Calculated properties

[linear response in r2SCAN] tetragonal YPt7Ge2 [I4/mmm]: r2SCAN electron-phonon coupling strength = 0.18
[HISS] orthorhombic CaCd2Se3 [Imm2]: calculated electronic band gap at the HISS level = 2.72 eV, calculated HISS minimum direct gap minus fundamental gap = 0.00 eV
[r2SCAN+U] beta-copper pyrovanadate [C2/c]: compression modulus = 84 GPa [expt.: bulk modulus 53.9 GPa (single crystal, single-crystal X-ray diffraction in helium)]
[r2SCAN+U] trigonal TlGa(SO4)2 [P321]: formation enthalpy = -1.63 eV atom⁻¹
[DFT-r2SCAN] Sc3Cu [Pnma], (111) surface: surface energy γ = 1.54 J/m2
[r2SCAN+DMFT at 600 K with a fixed double counting and no 4f levels on divalent Yb] hexagonal YbFe6Ge6 [P6/mmm]: α_sol (flat surface, DMFT) = 46.6 %, R(5000 nm) from DMFT = 83 %, DMFT plasma frequency from the optical conductivity below 0.5 eV = 3.84 eV
[r2SCAN+rVV10] monoclinic LiCd2InS4 [Cm]: formation enthalpy = -0.94 eV atom⁻¹
[r2SCAN+rVV10] monoclinic Sc3AsTe(101) [P21/m]: work function = 3.19 eV